First-principles data

TaNbP2 in P-6, No. 174 by LAK (remark: doubtful: it includes the strain energy of another functional's geometry) => formation energy per atom -0.42 eV atom⁻¹
HfTaV4N6 in P3m1, No. 156, -0.8% isotropic strain within the (10-10) plane by SevenNet-0 (machine-learned potential) => strain energy per atom -5.643 meV per atom, average in-plane stress (tensile positive) -0.009 GPa
ScPb2NbO6 in Amm2, No. 38 by DFT-PBE => a-axis length 8.110 Å, cell parameter along the b axis 5.889 Å, lattice constant c 6.023 Å, D_calc 7.484 g/cc, ⟨d_NN⟩ 2.043 Å, d_min(Pb–first shell) 2.406 Å
CdZnSeTe in R3m, No. 160, in the unit cell of HgZnSeTe by PW91 => calculated energy band gap 0.00 eV
KNbO3 (potassium metaniobate) in Amm2, No. 38 by GW (G₀W₀@PBE) (remark: doubtful: the cell may not be fully relaxed) => calculated energy band gap 3.18 eV
B3 zinc monoxide by DFT-PBE => Poisson's ratio (Hill) 0.359, polycrystalline longitudinal sound velocity 5.771 km/s, transverse wave speed c_T in a polycrystalline solid 2.709 km/s, Debye temperature (elastic) 392.3 K [expt.: ZnO (P63mc): Poisson's ratio = 0.345 (isotropic average of measured elastic constants), longitudinal speed of sound = 6340 m/s, transverse speed of sound = 2.86 km/s (298 K); ZnO (zincite, P63mc): Debye temperature = 410 K (polycrystal, 298 K, from elastic constants, 99% dense)]
TaWCo3Cu in R3m, No. 160, +0.5% isotropic strain within the (0001) plane by DFT (LDA) => density of states N(E) averaged over approximately E_F ± 0.2 eV 1.314 states/eV per atom, strain energy per atom 0.946 meV per atom, average in-plane stress (tensile positive) 2.605 GPa
L12 ScIr3 by DFT-PBEsol => density of states N(E) averaged over approximately E_F ± 0.2 eV 1.021 states/eV per atom, mean carrier speed at the Fermi energy 4.028 10⁵ m/s, Voigt–Reuss–Hill shear modulus 128.0 GPa, Young's modulus E in the Hill approximation 332.2 GPa, elastic tensor component C11 372.7 GPa, elastic tensor component C12 224.8 GPa
B1 scandium(III) nitride by MACE-MPA-0 (machine-learned potential) (remark: without LO-TO splitting) => highest phonon wavenumber at q = 0 (without LO–TO splitting) 288 cm^-1 [expt.: ScN (Fm-3m): highest zone-centre phonon = 340.7 cm⁻¹ (film, spectroscopic ellipsometry)]
Ca2TiMnO6 in P4/mmm, No. 123 by r2SCAN+rVV10 (remark: not the ground state) => total magnetic moment per atom 0.30 μB per atom
NbMoSSe3 in P3m1, No. 156, [1-100] axis strained uniaxially by +1% by PBE+D3(BJ) => average volume per atom 19.8 Å^3/atom
wurtzite indium monoarsenide by DFT-PBEsol => compression modulus 55 GPa [expt.: InAs (4-coordinated, F-43m): bulk modulus = 59.2 GPa]
RuPd2NiSi4 in Pm, No. 6, [100] axis strained uniaxially by +2.4% by DFT-PBEsol => density of states N(E) averaged over approximately E_F ± 0.2 eV 0.233 states/eV per atom, strain energy per atom 4.109 meV per atom, σ_uniaxial (tensile > 0) 4.230 GPa
Sc3AlN4 in R-3m, No. 166 by DFT-PBE (remark: doubtful: the gap is so narrow that the bands may be crossed or inverted) => calculated minimum direct band gap 1.104 eV
GeCrTe3, freestanding sheet, +4% in-plane biaxial strain by revPBE => IP 5.46 eV
Fe2Co3Ag3 in P4mm by DFT-PBE => density of states N(E) averaged over approximately E_F ± 0.2 eV 0.766 states/eV per atom, maximum site-projected spin moment 2.866 Bohr magnetons
WSiC2 in P63mc by PET-OMat-S (machine-learned potential) (remark: without LO-TO splitting) => highest phonon wavenumber at q = 0 (without LO–TO splitting) 802 cm^-1
TaPO5 in C2/c, No. 15, in the unit cell of VPO5 by DFT-PBEsol => calculated energy band gap 3.93 eV
Ag (metallic silver) in C2/m, No. 12, +1.2% isotropic strain within the (001) plane by CHGNet 0.3.0 (machine-learned potential) => average volume per atom 18.1 Å^3/atom [expt.: unstrained Ag (Fm-3m): volume = 17.05 Å³/atom (293 K, diffraction)]
MnFePt6 in Fm-3m, No. 225 by DFT (LDA) (remark: not the ground state) => total magnetic moment per atom 1.05 μB per atom
Tb2Fe9Ni3As7 in P-6, No. 174 by DFT-PBE (remark: 4f levels left out) => calculated E_g sampled on the k-grid (possibly larger than the full-zone gap, set to 0 when less than 0.1 eV) 0.00 eV
MgCuSbBr in P4/mmm, No. 123 by PET-OMat-S (machine-learned potential) (remark: without LO-TO splitting) => highest phonon wavenumber at q = 0 (without LO–TO splitting) 207 cm^-1
MgHfO3 (magnesium hafnate) in R32, No. 155 by MACE-MPA-0+D3(BJ) (machine-learned potential) => compression modulus 157 GPa
InGa4AlN6 in P3m1, No. 156 by PET-OMat-S (machine-learned potential) => average volume per atom 12.2 Å^3/atom
SiC (carborundum) in Cm, No. 8 by DFT-r2SCAN => D_calc 3.159 g/cc, ⟨d_NN⟩ 1.749 Å, a-axis length 10.86 Å, cell parameter along the b axis 2.829 Å, lattice constant c 4.515 Å, cell angle beta (conventional cell) 114.3 ° [expt.: SiC (phase not stated): density = 3.17 g/cm³ (293 K)]
Ga2AlN3 in Imm2 by DFT-PBE (remark: without LO-TO splitting) => highest phonon wavenumber at q = 0 (without LO–TO splitting) 683 cm^-1
SnTiN2 in R-3m, No. 166, under an applied pressure of 15 GPa by DFT-PBEsol => mean carrier speed at the Fermi energy 2.755 10⁵ m/s
CdHgI4 in P-4m2, No. 115, -0.75% isotropic strain within the (001) plane by PBE+D3 (remark: without LO-TO splitting) => highest phonon wavenumber at q = 0 (without LO–TO splitting) 166 cm^-1
Ca3BiPO8 in R3m by DFT-PBEsol (remark: doubtful) => hole effective mass m_h* harmonically averaged over directions 3.259 m₀
HfZrGe2O8 in Cmm2 by MACE-MPA-0+D3(BJ) (machine-learned potential) (remark: without LO-TO splitting) => highest phonon wavenumber at q = 0 (without LO–TO splitting) 785 cm^-1
CaBe2Ge2-type LaNi2As2 by WC => density of states N(E) averaged over approximately E_F ± 0.2 eV 0.438 states/eV per atom
MgZnO2 in R-3m, -0.8% uniaxial strain along [1-100] by PET-OMat-S (machine-learned potential) => average volume per atom 9.9 Å^3/atom